Simulation summary

Formula	Space group	Method	Cell volume per atom [Å3/atom]	experiment
HgAuTeI	I212121	r2SCAN+rVV10	34.4	-
LuAuGe	F-43m	r²SCAN	21.8	LuAuGe (P63mc): volume 19.68 Å³/atom (diffraction)